{"compound": "rock-salt lead selenide", "space_group": "No. 225", "system": "at 4 GPa", "experiment": "PbSe (Fm-3m) at ambient pressure: shear modulus 25.3 GPa (300 K, ultrasonic pulse-echo), C11 123.7 GPa (300 K), C12 19.3 GPa (300 K), Poisson's ratio 0.291 (isotropic average of measured elastic constants); PbSe (clausthalite, Fm-3m) at ambient pressure: Young's modulus 66.9 GPa; PbSe (rock salt, Fm-3m) at ambient pressure: C44 15.9 GPa (298 K)", "method": "GGA-PBEsol", "shear modulus (Hill average) [GPa]": 33.61, "Young's modulus (Hill average) [GPa]": 87.14, "elastic constant C11 [GPa]": 184.8, "elastic constant C12 [GPa]": 14.54, "elastic constant C44 [GPa]": 15.93, "Poisson's ratio (Hill average)": 0.296}
{"compound": "defect chalcopyrite zinc thiogallate", "system": "on the lattice of CdGa2S4", "method": "GGA-PBEsol", "hole mass (harmonic mean over directions) [m_e]": 0.481}
{"compound": "ordered Ta₀.₇₅Nb₀.₂₅C", "space_group": "No. 123", "method": "PET-OMat-S (machine-learned potential)", "lowest optical phonon at the zone centre (negative if imaginary) [cm⁻¹]": 105.8}
{"compound": "Cr3Si-type trimolybdenum silicide", "experiment": "Young's modulus 304.11 GPa, C11 505 GPa (single crystal, nanoindentation), C44 130 GPa (single crystal, nanoindentation)", "method": "GGA-PBEsol", "shear modulus (Hill average) [GPa]": 139.3, "Young's modulus (Hill average) [GPa]": 356.4, "elastic constant C11 [GPa]": 503.8, "elastic constant C12 [GPa]": 151.5, "elastic constant C44 [GPa]": 119.0, "Poisson's ratio (Hill average)": 0.279}